PBEsol run on Sc2Ti2Ir3 in R-3m finished: formation enthalpy = -0.8 eV per atom
PBEsol run on HoAs2O4Cl in P4/mmm finished: magnetization M = 0.5 Bohr magnetons per atom
Stillinger-Weber (force field) run on Hg3ZnSTe3 in R3m, +5.4% shear strain between [11-20] and [0001] finished: total energy per atom referenced to zero strain = 3.916 meV per atom, shear stress τ = 0.764 GPa
PBEsol run on SnC in P-6m2 finished: volume = 14 Å^3/atom
GFN1-xTB (tight binding) run on SnSi4C3Ge2 in Imm2, +0.5% isotropic strain within the (100) plane finished: volume = 16 Å^3/atom
N12 run on CaHg3STe3 in Amm2 finished: formation enthalpy = -0.3 eV per atom
AM05 run on Cr3Sn in Pm-3n finished: electronic density of states near the Fermi level (within about 0.2 eV) = 0.935 states/eV per atom
HSEsol run on TiFe6Ge4Si2 in P6/mmm, under uniaxial strain of +1.5% in the [1-100] direction (remark: doubtful: the run may have ended in a false, metastable or unconverged electronic or spin state) finished: electronic density of states near the Fermi level (within about 0.4 eV) = 0.326 states/eV per atom, highest spin moment of any atom = 2.655 Bohr magnetons
optB88-vdW run on Cu2TeI6 in R-3 (remark: doubtful) finished: average electron effective mass = 0.62 m_e
HSE06+BSE run on Na3CrH6 in C2/m, (001) plane strained biaxially by -1.5%, remaining dimensions unchanged finished: median ħω of optical transitions = 6.129 eV
PET-MAD-S 1.6+D3(BJ) (machine-learned potential) run on Zr2PtS6 in P-31m, -1% isotropic strain within the (0001) plane finished: total energy per atom referenced to zero strain = 1.650 meV per atom, average in-plane stress (tensile positive) = -1.230 GPa
r²SCAN run on HfTi4N5 in Immm, +1% uniaxial strain along [010] finished: volume = 10 Å^3/atom
PBEsol run on IrNi3Cu2 in P-3m1 finished: incompressibility = 228 GPa
PBEsol run on cadmium(II) sulfide in P3m1, using the HgS cell parameters finished: directional harmonic mean hole mass ⟨1/mh*⟩⁻¹ = 0.313 m_e; vs experiment: unstrained CdS (phase not stated): hole mass = 0.8 m_e (weighted average)
PBEsol run on AuInGeSe2S2 in C2 finished: average electron effective mass = 0.10 m_e
AM05 run on MgCuZn2Se4 in I-42m, under uniaxial strain of -1% in the [100] direction (remark: doubtful: the average over energy may be far from the value at the Fermi level itself, and can even change the other way) finished: electronic density of states near the Fermi level (within about 0.2 eV) = 0.640 states/eV per atom
TASK run on MgB2GeO6 in R-3 finished: E_onset (α = 10 μm⁻¹) = 7.647 eV, spectral reflectance at 589 nm = 6.223 %, refractive index n (λ = 589 nm) = 1.665, 589 nm extinction coefficient = 0.000, refractive index n (λ = 193 nm) = 1.859, 193 nm extinction coefficient = 0.000
r²SCAN run on stannite-type Cu2CdGeTe4, under +1.5% shear between [110] and [001] finished: total energy per atom referenced to zero strain = 0.609 meV per atom, shear stress τ = 0.455 GPa
HSE06+D3 run on Mg2CdI6 in C2/m, at a pressure of 4 GPa finished: a-axis length = 17.38 Å, lattice constant b = 4.036 Å, cell parameter along the c axis = 7.976 Å, mass density = 5.600 g/cc, average distance from each atom to its closest neighbor = 2.856 Å, shortest Mg–neighbor distance in the first coordination shell = 2.846 Å
MGGAC run on K2Al2S3Te in C2, using the Ag2Al2S3Te cell parameters finished: directional harmonic mean hole mass ⟨1/mh*⟩⁻¹ = 0.952 m_e
PBEsol run on CaSnS2 in P4/mmm (remark: without LO-TO splitting) finished: maximum zone-center phonon frequency (no LO-TO splitting) = 229 cm-1
SG4 run on LaGa2 in P6/mmm, under uniaxial strain of +1% in the [1-100] direction finished: volume = 23 Å^3/atom; vs experiment: unstrained LaGa2 (P6/mmm): volume = 23.71 Å³/atom (diffraction)
mBJ run on CsK2MnS4 in I-42m finished: highest spin moment of any atom = 1.725 Bohr magnetons
PBEsol run on YCoIn in C2/m finished: electronic density of states near the Fermi level (within about 0.2 eV) = 0.915 states/eV per atom, isotropic shear modulus μ (Hill approximation) = 29.03 GPa, modulus of elasticity (Hill average) = 78.14 GPa, ν (Hill average) = 0.346, longitudinal acoustic velocity (polycrystalline average) = 4.112 km/s, transverse acoustic velocity vT in polycrystalline form = 1.996 km/s
PET-OMat-S (machine-learned potential) run on NaInMoF6 in P312 finished: elastic constant C11 = 40.11 GPa, elastic constant C12 = 20.46 GPa, elastic constant C13 = 14.24 GPa, elastic constant C33 = 20.27 GPa, elastic constant C44 = -2.12 GPa
HSE06 run on Ag2Al2S3Te in C2, +1.6% uniaxial strain along [001], other dimensions held (remark: doubtful) finished: directional harmonic mean hole mass ⟨1/mh*⟩⁻¹ = 1.230 m_e
r²SCAN+rVV10 run on NiAg2Cu2Ir2 in P1, Cm-type order, 46% pairs of dissimilar atoms (remark: doubtful: the average over energy may be far from the value at the Fermi level itself, and can even change the other way) finished: electronic density of states near the Fermi level (within about 0.4 eV) = 0.785 states/eV per atom
PET-OMat-S (machine-learned potential) run on neptunium nitride in P63/mmc finished: Debye temperature from elastic constants = 218.7 K
MACE-MPA-0 (machine-learned potential) run on Hf2FePtSb2 in I-42d (remark: without LO-TO splitting) finished: maximum zone-center phonon frequency (no LO-TO splitting) = 219 cm-1
SevenNet-0 (machine-learned potential) run on WMoIr2Co4 in Amm2 finished: lowest Γ-point phonon frequency excluding acoustic modes (imaginary reported as negative) = 47.88 cm-1
N12-SX run on CN2OTe2 in P212121 finished: calculated lowest direct bandgap = 1.145 eV, median ħω of optical transitions = 3.178 eV
PBEsol run on BaIn2O4 in P21/m, (100) plane strained biaxially by +1.6%, remaining dimensions unchanged finished: average electron effective mass = 0.32 m_e